DFT results

Experimentally, Ir (Fm-3m) has a volume of 14.15 Å³/atom (diffraction). With DFT-PBE, we obtain for iridium a cell volume per atom of 14 A^3/atom.

With DFT-r2SCAN, we obtain for Ag2BaO2 [I41/amd] (on the lattice of SrAg2O2) a mean distance to the closest neighbouring atom of 2.134 Å and an average Ba-site bond length (2 nearest neighbors) of 2.479 Å.

Measurements on Ba0.5Sr0.5TiO3 (alloy, Pm-3m) find an optical gap of 3.96 eV (film). With r2SCANh, we obtain for BST50 [I4mm] (+5.4% shear strain between [100] and [001]) (remark: doubtful: the cells may differ in a second way, such as a distortion that only some of them made, so their differences needn't come from the stated change) a calculated bandgap of 3.2 eV.

Calculations on ZnPbSSe [R3m] with vdW-DF-cx yield a bulk elastic modulus of 71 GPa.

With DFT-r2SCAN, we obtain for Nb6CN5 [P2/m] a unit-cell parameter a of 5.415 Å, a cell parameter along the b axis of 3.125 Å, a length of lattice vector c of 7.691 Å, a crystallographic density Dx of 8.160 g cm⁻³, a mean distance to the closest neighbouring atom of 2.187 Å and an interaxial angle β in the conventional cell of 90.07 degrees.

With HSE06@PBE, we obtain for ordered KCl0.5Br0.5 [R-3m] (+0.75% biaxial strain in the (0001) plane) a calculated bandgap of 5.8 eV.

Experimentally, unstrained Tl3AsSe3 (R3m) has a band gap of 1.3 eV. With HSE06@PBE, we obtain for thallium arsenic selenide [R3m] (-1% biaxial strain in the (10-10) plane) a calculated bandgap of 1.4 eV.

With revPBE, we obtain for Zn2ScAu [Fm-3m] a heat of formation of -0.4 eV per atom.

When PbO (P4/nmm) is measured, the smallest direct gap is 2.84 eV (300 K, optical absorption). Calculations on lead monoxide [P4/nmm] with DFT-HSE06 yield a calculated direct band gap of 3.148 eV.

With DFT-PBEsol, we obtain for Sn4CuAuNi2 [P2/m] a calculated bandgap of 0.0 eV.

Experiment gives NbN (δ, cubic, Fm-3m) at ambient pressure a band gap of 0 eV (a metal, no gap). Calculations on WC-type niobium mononitride (at 10 GPa) with DFT-PBEsol yield a calculated bandgap of 0.0 eV.

Calculations on Nb2Zr2N3 [I4/mmm] (+3.6% uniaxial strain along [110]) with DFT-PBE yield a density of electronic states g(E) within roughly 0.2 eV on either side of the Fermi level of 0.468 states/eV per atom, a ΔE vs. the undeformed cell of 14.84 meV/atom and a uniaxial stress σ (positive in tension) of 10.33 GPa.

With SevenNet-0 (machine-learned potential), we obtain for a two-dimensional crystal of PtZrS4 (remark: without LO-TO splitting) a top zone-centre optical mode of 317 cm⁻¹.

Calculations on MgSi2O4 [Imma] with MACE-MPA-0 (machine-learned potential) yield a bulk elastic modulus of 98 GPa.

Calculations on GaYScN3 [Cm] with SevenNet-l3i5 (machine-learned potential) yield a lowest zone-centre optic mode frequency (negative when imaginary) of 100.8 cm⁻¹.

With DFT-PBEsol, we obtain for KCsGe2Br6 [Pm] a me* of 0.53 m0.

Calculations on ordered Sc0.5Ga0.5N [I41/amd] with DFT-PBEsol yield a calculated bandgap of 1.5 eV.

Experiment gives unstrained HfO2 (P21/c) a volume of 11.53 Å³/atom (diffraction). Calculations on monoclinic hafnia (-3% uniaxial strain along [010]) with PET-OMAD-S (machine-learned potential) yield a cell volume per atom of 11 A^3/atom.

Calculations on ordered Ge0.9Si0.1 [R3m] (-2.4% biaxial strain in the (0001) plane) with DFT-PBEsol yield a ΔE vs. the undeformed cell of 14.54 meV/atom and a mean in-plane stress σ∥ (positive = tensile) of -4.539 GPa.

Calculations on YSc2N3 [P-3m1] with DFT-PBE yield a heat of formation of -1.8 eV per atom.

With DFT-PBE, we obtain for NbKH3 [Pm-3m] (remark: without LO-TO splitting) a top zone-centre optical mode of 1304 cm⁻¹.

Calculations on ordered Ge0.5Si0.5O2 [P21/c] (+1% uniaxial strain along [010]) with rigid-ion Morse (force field) yield a ΔE vs. the undeformed cell of 0.905 meV/atom and a uniaxial stress σ (positive in tension) of 3.286 GPa.

Calculations on Zn3TlPAs2 [P-6m2] (-1% biaxial strain in the (0001) plane) with WC yield a density of electronic states g(E) within roughly 0.2 eV on either side of the Fermi level of 0.396 states/eV per atom.

With DFT-PBEsol, we obtain for Ni2NbZr [Pm] a cell volume per atom of 15 A^3/atom.

Calculations on a sheet of SnZnSe2 with DFT-PBEsol yield a calculated bandgap of 1.3 eV.

Measurements on Li2Te (Fm-3m) find a volume of 22.93 Å³/atom (diffraction). With r2SCAN+D3(BJ), we obtain for antifluorite Li2Te [Fm-3m] a cell volume per atom of 22 A^3/atom.

With DFT-HSE06, we obtain for ordered Sn0.2Si0.8 [R3m] (+2.4% biaxial strain in the (0001) plane) a calculated direct band gap of 0.680 eV.

Calculations on TaNbP2 [P-6m2] with DFT-r2SCAN (remark: doubtful) yield an average vF of 3.387 10⁵ m/s.

Calculations on La2MnO4 [P42/ncm] with DFT-r2SCAN yield a largest single-site spin moment (m_max) of 4.390 μB.

With DFT-PBE, we obtain for AlBP2 [Pmn21] (remark: doubtful: it includes the strain energy of another functional's geometry) an energy difference ΔE with respect to the P3m1 ordered configuration of -71.66 meV/atom.

With rSCAN, we obtain for Heusler Ga2IrLi (+3% biaxial strain in the (001) plane) a density of electronic states g(E) within roughly 0.2 eV on either side of the Fermi level of 0.363 states/eV per atom and an average vF of 8.462 10⁵ m/s.

With DFT-PBEsol, we obtain for NbAsO5 [P4/nmm] (on the lattice of NbPO5) a static εr of 14.